a hydrogen-like model (on r2SCAN+rVV10's band mass) gives H at an interstitial site (H_{i}) in tetragonal NaAg4F5 (sodium silver fluoride) (I4/m) (remark: a hydrogen-like estimate) a defect's deepest level, from the nearer band edge of 0.08 eV and a defect's donor level, below the conduction-band bottom of 0.08 eV.
DFT (PBEsol) predicts that tetragonal AlTa2O6 (aluminum tantalum oxide) (P42/mnm) has a magnetic moment of 0.00 μB per atom.
HSE06 hybrid DFT gives hexagonal SrIn2As2 (strontium indium arsenide) (P63/mmc) a formation energy of -0.73 eV per atom.
r2SCAN meta-GGA gives the orthorhombic Mg-Au-In compound MgAu14In (111) surface (Amm2) a surface energy of 0.87 J/m².
r2SCAN meta-GGA gives monoclinic Ca2Ir3O8 (calcium iridium oxide) (C2/m) a magnetic moment of 0.00 μB per atom.
r2SCAN meta-GGA gives tetragonal Li-Pd-Ag compound LiPd2Ag (I4/mmm) a density of 9.08 g/cm³, an energy above competing phases of 29 meV/atom, a cohesive energy of 3.41 eV/atom and a states at Fermi level of 0.27 per eV per atom.
r2SCAN meta-GGA gives orthorhombic Y-Th compound YTh5 (Cmmm) a formation energy of 0.04 eV per atom.
r2SCAN meta-GGA predicts that the (111) face of cubic ScTi3N (scandium titanium nitride) (Pm-3m) has a surface energy of 1.72 J/m².
r2SCAN+rVV10 gives tetragonal Ta-Re compound Ta5Re3 (P4/mmm) a volume of 16.5 Å³ per atom.
Experimentally, ScAlCO (R-3m) has a volume of 11.55 Å³/atom (293 K, diffraction). HSE06 hybrid DFT predicts that rhombohedral ScAlCO (R-3m) has a volume of 11.6 Å³ per atom.
r2SCAN+rVV10 predicts that Sr3CuAu2 (Cmcm) has a shear modulus of 20 GPa and a Young's modulus of 51 GPa.
r2SCAN+rVV10 predicts that monoclinic Pb7Sn8NbTe16 (lead tin niobium telluride) (Cm) (remark: the magnetic order is undecided) has a magnetic moment of 0.09 μB per atom.
r2SCAN, against HSE06's band edges gives interstitial F in Ba2Y2O5 (C2/m) a defect's donor level, below the conduction-band bottom of 3.17 eV, a defect's deepest level, from the nearer band edge of 1.18 eV and a defect's acceptor level, above the valence-band top of 1.18 eV.
derived from HSE06, and from the study of self-trapping (r2SCAN+rVV10, with the carrier's self-interaction removed), with any spin-orbit correction gives α-strontium diphosphate a calculated band gap, with any spin-orbit shift, less the depth of the self-trapped hole's level of 4.77 eV.
r2SCANh predicts that cubic CaY16Zn7S32 (calcium yttrium zinc sulfide) (P-43m) has a volume of 24.0 Å³ per atom.
r2SCAN meta-GGA predicts that triclinic Cu8Ga7RhO16 (copper gallium rhodium oxide) (P1) (remark: the magnetic order is undecided) has a magnetic moment of 0.06 μB per atom.
r2SCAN+rVV10 predicts that monoclinic Ca2Cu2HfS5 (calcium copper hafnium sulfide) (C2/m) has a magnetic moment of 0.00 μB per atom.
r2SCAN+rVV10 gives tetragonal KTlGeTe5 (I4/mcm) a volume of 33.0 Å³ per atom.
r2SCAN meta-GGA gives Sr2RuTaO6 (C2/m) a density of 7.30 g/cm³, an energy above competing phases of 15 meV/atom, a cohesive energy of 6.24 eV/atom and a states at Fermi level of 0.27 per eV per atom.
r2SCAN meta-GGA predicts that NdPt2Si2 (P4/nmm) has a volume of 17.8 Å³ per atom.
TASK predicts that monoclinic C6O3N6 (P21/c) has a calculated excess of the least direct gap over the band gap in TASK of 0.01 eV.
the study of a defect (r2SCAN, against HSE06's band edges) predicts that As at an interstitial site (As_{i}) in orthorhombic Al2HfO5 (aluminum hafnium oxide) (Cmcm) has a defect's formation energy in mid-gap, under the growth that favours it of 3.19 eV and an interstitial's formation energy in mid-gap, from its element of 3.19 eV.
r2SCAN meta-GGA predicts that Cl at an interstitial site (Cl_{i}) in Fe2P-type Pd2Ge has a volume that one added Cl atom takes up of 28.1 Å³ and a change of the cell's net moment with one Cl atom added of 0.00 μB.
r2SCAN+U predicts that monoclinic MgMnO(PO4) (Cc) has a shear modulus of 52 GPa and a Young's modulus of 135 GPa.